DFT results

- GeTe (F4̄3m, cubic): DFT-LDA volume 35.0 Å³ per atom [measured: GeTe (Fm-3m): volume = 26.81 Å³/atom (diffraction)]
- BC₂P (P222₁, orthorhombic): PW91 volume 8.5 Å³ per atom
- MgH₂ (Pa3̄, cubic): PET-MAD-S 1.6 (machine-learned potential) volume 9.1 Å³ per atom [measured: MgH2 (P42/mnm): volume = 10.27 Å³/atom (diffraction)]
- rhombohedral LaAlO3 (R-3c), -0.8% biaxial strain in the (0001) plane: optB88-vdW volume 11.0 Å³ per atom [measured: unstrained LaAlO3 (R-3c): volume = 10.85 Å³/atom (diffraction)]
- InGaAs₂ (P3m1, trigonal): PET-OMat-S (machine-learned potential) volume 26.8 Å³ per atom
- NaMgF3 (Cmcm): DFT-LDA volume 10.4 Å³ per atom [measured: NaMgF3 (Pnma): volume = 11.21 Å³/atom (200 K, diffraction)]
- RhCo3Si4 (R3), +0.8% biaxial strain in the (0001) plane: GFN1-xTB (tight binding) volume 12.3 Å³ per atom
- InAlSb₂ (P3m1, trigonal): r2SCAN meta-GGA volume 32.2 Å³ per atom
- wurtzite AlN (P6₃mc, hexagonal), ε_[0001] = +1.2%, uniaxial: PBE+D3(BJ) volume 10.5 Å³ per atom [measured: unstrained AlN (P63mc): volume = 10.43 Å³/atom (diffraction)]
- tetragonal Mo5Si3 (I4/mcm): MACE-MPA-0 (machine-learned potential) volume 14.3 Å³ per atom [measured: volume = 14.17 Å³/atom (diffraction)]
- MoPtNiAl₃ (Amm2, orthorhombic): r2SCAN meta-GGA volume 13.8 Å³ per atom
- PbSb2O6 (P-31m), at 6 GPa: DFT (PBE) volume 14.3 Å³ per atom [measured: PbSb2O6 (P-31m) at ambient pressure: volume = 14.54 Å³/atom (diffraction)]
- AsTaO₄ (Cmmm, orthorhombic), P = 4.5 GPa: DFT (PBEsol) volume 11.7 Å³ per atom
- SnGe (Pmma, orthorhombic): DFT (PBEsol) volume 28.9 Å³ per atom
- cubic perovskite YAlO₃, P = 5 GPa: MACE-MPA-0 (machine-learned potential) volume 10.0 Å³ per atom [measured: YAlO3 (P63/mmc) at ambient pressure: volume = 12.34 Å³/atom (diffraction)]
- Fe₃Ni₅Pt₈ (Amm2, orthorhombic): EAM (force field) volume 12.7 Å³ per atom
- PdSe₂ (Pbca, orthorhombic): DFT-LDA volume 19.2 Å³ per atom [measured: volume = 21.20 Å³/atom (diffraction)]
- Ge₃Sn₃N₈ (Pm, monoclinic): PET-OMat-S (machine-learned potential) volume 14.9 Å³ per atom
- La₂ScAlO₆ (R3̄, rhombohedral): PET-OMat-S (machine-learned potential) volume 12.3 Å³ per atom
- Ga₂PAs (Pmc2₁, orthorhombic), ε_[010] = +1.2%, uniaxial: GFN1-xTB (tight binding) volume 23.3 Å³ per atom
- EuAu₅Si₃ (Cmcm, orthorhombic): PBE+U volume 20.2 Å³ per atom
- Sn₃TeSe₅ (P3m1, trigonal): DFT-LDA volume 25.7 Å³ per atom
- Cu₂SnGeO₆ (R3, rhombohedral): MACE-MPA-0 (machine-learned potential) volume 10.7 Å³ per atom
- Si₃Ge₅ (P4̄3m, cubic): SCAN volume 21.6 Å³ per atom